DFT results

ScLiS2 [R-3m] | GGA-PBEsol | average volume per atom: 17.3 Å³/atom
TiHfCN [P3m1] | PET-OMAD-S (machine-learned potential) | average volume per atom: 11.1 Å³/atom
luzonite-type InGa3P4 [P-43m] | GGA-PBEsol | average volume per atom: 21.3 Å³/atom
NbWC2 [Imm2] | GGA-PBEsol | average volume per atom: 10.8 Å³/atom
TiSi3C4 [P-4m2], +2% biaxial strain in the (001) plane | GFN1-xTB (tight binding) | average volume per atom: 11.5 Å³/atom
AlInP2 [P3m1], -4.5% biaxial strain in the (0001) plane | MACE-MPA-0 (machine-learned potential) | average volume per atom: 22.1 Å³/atom
Sc2Ge [P6_3/mmc] | PET-OMAD-S (machine-learned potential) | average volume per atom: 18.8 Å³/atom
AuIn2 [Fm-3m], -2% biaxial strain in the (001) plane | PBEsol+D3(BJ) | average volume per atom: 21.9 Å³/atom; vs experiment: unstrained AuIn2 (Fm-3m): volume = 22.91 Å³/atom (diffraction)
K2PtCl6-type rubidium hexachlorotitanate(IV) | PET-OMAD-S (machine-learned potential) | average volume per atom: 27.0 Å³/atom; vs experiment: volume = 27.13 Å³/atom (diffraction)
Ti2Cd [I4/mmm], +1.6% biaxial strain in the (001) plane | vdW-DF-C09 | average volume per atom: 17.9 Å³/atom; vs experiment: unstrained Ti2Cd (I4/mmm): volume = 18.36 Å³/atom (diffraction)
NiZr2 [I4/mcm], at 6 GPa | GGA-PBE | average volume per atom: 17.6 Å³/atom; vs experiment: NiZr2 (I4/mcm) at ambient pressure: volume = 18.32 Å³/atom (diffraction)
L10 PdCu [P4/mmm] | PET-OMAD-S (machine-learned potential) | average volume per atom: 13.0 Å³/atom; vs experiment: PdCu (Pm-3m): volume = 13.34 Å³/atom (diffraction)
AlBPSb [P3m1], at 6 GPa | r²SCAN | average volume per atom: 18.4 Å³/atom
Al2PSb [P-4m2] | GGA-PBE | average volume per atom: 25.2 Å³/atom
Al2Ti [I4/mmm] | EAM (force field) | average volume per atom: 17.2 Å³/atom; vs experiment: Al2Ti (Cmmm): volume = 16.09 Å³/atom (diffraction)
Zn3CdS4 [Cm] | PET-OMAD-S (machine-learned potential) | average volume per atom: 20.5 Å³/atom
wurtzite MgSe [P63mc] | MS2 | average volume per atom: 26.3 Å³/atom
rhombohedral germanium(II) telluride | GGA-PBEsol | average volume per atom: 26.0 Å³/atom; vs experiment: GeTe (Fm-3m): volume = 26.81 Å³/atom (diffraction)
fluorite CdF2 [Fm-3m] | PBEsol+D3(BJ) | average volume per atom: 12.8 Å³/atom; vs experiment: volume = 13.03 Å³/atom (diffraction)
rock-salt caesium fluoride [Fm-3m], at 4 GPa | r²SCAN | average volume per atom: 24.3 Å³/atom; vs experiment: CsF (Fm-3m) at ambient pressure: volume = 27.11 Å³/atom (diffraction)
lime (CaO) | PET-MAD-S 1.6 (machine-learned potential) | average volume per atom: 13.8 Å³/atom; vs experiment: volume = 13.97 Å³/atom (293 K, diffraction)
rutile tin(IV) oxide [P4_2/mnm], -0.8% biaxial strain in the (001) plane | PET-MAD-S 1.6 (machine-learned potential) | average volume per atom: 12.0 Å³/atom; vs experiment: unstrained SnO2 (P42/mnm): volume = 11.91 Å³/atom (diffraction)
TiSiC2 [P-4m2], -1.6% biaxial strain in the (110) plane | GGA-PBEsol | average volume per atom: 11.5 Å³/atom
HfTi3CN3 [P4mm] | GFN1-xTB (tight binding) | average volume per atom: 9.7 Å³/atom